First-principles data

We ran HSE06 on a neutral vacant iodine site in GeBrI (P3m1, trigonal) (27 atoms per supercell) and found that its calculated largest energy gap near the Fermi level is 1.358 eV, its calculated occupied-unoccupied gap is 0.374 eV, its total spin moment ms of the cell is 1 μ_B and its maximum atom-resolved spin moment is 0.103 μ_B. In experiments on undoped BaTiO3 (P4mm), the band gap is 3.1 eV (powder, diffuse reflectance). We ran HSE06 on an indium-for-titanium substitution (site 2 of 2) in hexagonal BaTiO3 (P6_3/mmc, hexagonal) (1 out of 6) and found that its calculated largest energy gap near the Fermi level is 3.026 eV, its calculated occupied-unoccupied gap is 0.000 eV, its total spin moment ms of the cell is 1 μ_B and its maximum atom-resolved spin moment is 0.132 μ_B. We ran HSE06 on a silver-for-sodium substitution in Cs2NaAlCl6 (Fm-3m, cubic) (1 out of 4) and found that its calculated largest energy gap near the Fermi level is 4.883 eV and its calculated occupied-unoccupied gap is 4.883 eV. We ran PBEsol on ordered Sn0.5Si0.5O2 (Cmmm, orthorhombic) and found that its calculated largest energy gap near the Fermi level is 1.788 eV and its calculated occupied-unoccupied gap is 1.788 eV. In the lab, unstrained GeS0.5Se0.5 (alloy, Pnma) shows a band gap of 1.28 eV (optical absorption). When ordered GeS0.5Se0.5 (Pmn2_1, orthorhombic) (ε_biaxial = +2.4%, strain plane (010) in the ordered-cell basis) is calculated with optB88-vdW, the calculated largest energy gap near the Fermi level is 1.125 eV and the calculated occupied-unoccupied gap is 1.125 eV. In experiments on unstrained GaN (wurtzite, P63mc), the band gap is 3.45 eV (298 K). When GaN (+2% biaxial strain in the (0001) plane) is calculated with r²SCAN, the calculated largest energy gap near the Fermi level is 2.107 eV and the calculated occupied-unoccupied gap is 2.107 eV. We ran PBE0@PBE on a neutral nitrogen interstitial in AlB2N3 (Cmc2_1, orthorhombic) (48 atoms per supercell) and found that its calculated largest energy gap near the Fermi level is 3.047 eV, its calculated occupied-unoccupied gap is 3.005 eV, its total spin moment ms of the cell is 1 μ_B and its maximum atom-resolved spin moment is 0.245 μ_B. We ran PBE+D3(BJ) on a neutral Se-on-S antisite in W2SSe3 (P3m1) (24-atom cell) and found that its calculated largest energy gap near the Fermi level is 0.801 eV and its calculated occupied-unoccupied gap is 0.801 eV. When AlVC2 (P6_3mc, hexagonal) is calculated with optB88-vdW, the calculated largest energy gap near the Fermi level is 0.577 eV and the calculated occupied-unoccupied gap is 0.577 eV. We ran r²SCAN on a neutral vacant oxygen site in cuprite-type Au2O (24 atoms per supercell) and found that its calculated largest energy gap near the Fermi level is 0.957 eV and its calculated occupied-unoccupied gap is 0.957 eV. When ordered SnS1.75Se0.25 (R3m, rhombohedral) is calculated with WC, the calculated largest energy gap near the Fermi level is 0.891 eV and the calculated occupied-unoccupied gap is 0.891 eV. We ran r²SCAN on a neutral N vacancy (next to 4 In and 2 Sc) in ScInN2 (Pmmn) (32-atom cell) and found that its calculated largest energy gap near the Fermi level is 1.309 eV and its calculated occupied-unoccupied gap is 0.000 eV.